- β-K2O4S: PET-OMat, harmonic, on a structure that the potential relaxed and DFT didn't (remark: without LO-TO splitting) highest-frequency Γ mode without LO–TO splitting 1096 1/cm [lab value: highest zone-centre phonon = 1146 cm⁻¹ (powder, Raman)]
- scheelite-type CaO4W: PBE (remark: without LO-TO splitting) highest-frequency Γ mode without LO–TO splitting 892 1/cm [lab value: highest zone-centre phonon = 911 cm⁻¹ (room-temperature Raman scattering)]
- Nb2CAs MAX phase [P63/mmc]: PBEsol, harmonic, on the crystal relaxed again in that (remark: without LO-TO splitting) highest-frequency Γ mode without LO–TO splitting 627 1/cm
- tausonite (O3SrTi): PBE (remark: without LO-TO splitting) highest-frequency Γ mode without LO–TO splitting 509 1/cm [lab value: highest zone-centre phonon = 544 cm⁻¹ (cubic perovskite, single crystal, 300 K, infrared ellipsometry)]
- Br3Cr [R-3, rhombohedral]: SCAN (remark: without LO-TO splitting) highest-frequency Γ mode without LO–TO splitting 306 1/cm [lab value: highest zone-centre phonon = 278 cm⁻¹ (rhombohedral BiI3 type, single crystal, Raman spectroscopy)]
- galena (PbS) [Fm-3m, cubic]: PBEsol (remark: without LO-TO splitting) highest-frequency Γ mode without LO–TO splitting 72 1/cm [lab value: highest zone-centre phonon = 65.04 cm⁻¹ (300 K, zone-centre TO phonon)]
- B1 PbSe: HSEsol (remark: without LO-TO splitting) highest-frequency Γ mode without LO–TO splitting 42 1/cm [lab value: zone-centre TO phonon = 44 cm⁻¹ (NaCl type, 77 K)]
- tarapacaite (CrK2O4): r2SCAN+rVV10 (remark: without LO-TO splitting) highest-frequency Γ mode without LO–TO splitting 983 1/cm
- chalcopyrite CuGaS2: PBEsol (remark: without LO-TO splitting) highest-frequency Γ mode without LO–TO splitting 356 1/cm [lab value: highest zone-centre phonon = 372 cm⁻¹ (chalcopyrite, Raman spectroscopy)]
- Ba3O8V2 [R-3m, rhombohedral]: PBE+U (remark: without LO-TO splitting) highest-frequency Γ mode without LO–TO splitting 840 1/cm
- orthorhombic PdSe2 [Pbca, orthorhombic]: revPBE+D3 (remark: without LO-TO splitting) highest-frequency Γ mode without LO–TO splitting 213 1/cm [lab value: highest zone-centre phonon = 271.5 cm⁻¹ (orthorhombic puckered pentagonal layered, 300 K, Raman)]
- CsCl-type CsI: r2SCAN0 (remark: without LO-TO splitting) highest-frequency Γ mode without LO–TO splitting 56 1/cm [lab value: highest zone-centre phonon = 63.7 cm⁻¹ (give or take 1.7)]
- Co3O4 [Fd-3m, cubic]: PBE+D3 (remark: D3 may have made this false; without LO-TO splitting) highest-frequency Γ mode without LO–TO splitting 633 1/cm [lab value: highest zone-centre phonon = 691 cm⁻¹ (spinel, 312 K, A1g, Raman-active modes only)]
- fluorite-type Cl2Sr [Fm-3m, cubic]: r2SCANh (remark: without LO-TO splitting) highest-frequency Γ mode without LO–TO splitting 183 1/cm
- CoTiO3 [R-3]: optB88-vdW (remark: without LO-TO splitting) highest-frequency Γ mode without LO–TO splitting 645 1/cm [lab value: highest zone-centre phonon = 695 cm⁻¹ (powder, Raman spectroscopy)]
- CdP2Si [I-42d, tetragonal]: revTPSS (remark: without LO-TO splitting) highest-frequency Γ mode without LO–TO splitting 478 1/cm
- rock-salt FK: vdW-DF-cx (remark: without LO-TO splitting) highest-frequency Γ mode without LO–TO splitting 180 1/cm [lab value: highest zone-centre phonon = 185.8 cm⁻¹]
- β-MnS: r2SCAN0 (remark: without LO-TO splitting) highest-frequency Γ mode without LO–TO splitting 283 1/cm [lab value: MnS (rock salt, Fm-3m): highest zone-centre phonon = 185 cm⁻¹ (infrared reflectance)]
- CsCl-type TlI [Pm-3m]: PET-OMat, harmonic, on a structure that the potential relaxed and DFT didn't (remark: too near zero to be told from an imaginary frequency; without LO-TO splitting) highest-frequency Γ mode without LO–TO splitting 5 1/cm [lab value: zone-centre TO phonon = 53 cm⁻¹ (CsCl type, infrared absorption)]
- yttrium aluminum garnet (Al5O12Y3): PET-OMat, harmonic, on a structure that the potential relaxed and DFT didn't (remark: without LO-TO splitting) highest-frequency Γ mode without LO–TO splitting 831 1/cm [lab value: highest zone-centre phonon = 857 cm⁻¹ (garnet, powder, 300 K, Raman spectroscopy)]
- β-Mg2Si: revTPSS (remark: without LO-TO splitting) highest-frequency Γ mode without LO–TO splitting 281 1/cm [lab value: highest zone-centre phonon = 267 cm⁻¹ (at 300 K)]
- MnWO4 [P2/c]: r2SCAN+D3 (remark: D3 may have made this false; without LO-TO splitting) highest-frequency Γ mode without LO–TO splitting 844 1/cm [lab value: highest zone-centre phonon = 885 cm⁻¹ (Raman and IR spectroscopy)]
- tenorite (CuO): r2SCAN+U (remark: without LO-TO splitting) highest-frequency Γ mode without LO–TO splitting 648 1/cm [lab value: highest zone-centre phonon = 625 cm⁻¹ (monoclinic (tenorite), powder, 300 K, Raman spectroscopy)]
- Cu3N [Pm-3m, cubic]: vdW-DF-cx (remark: without LO-TO splitting) highest-frequency Γ mode without LO–TO splitting 665 1/cm [lab value: Cu3N (cubic anti-ReO3, Pm-3m): highest zone-centre phonon = 629.1 cm⁻¹ (film, FTIR reflectivity and transmissivity)]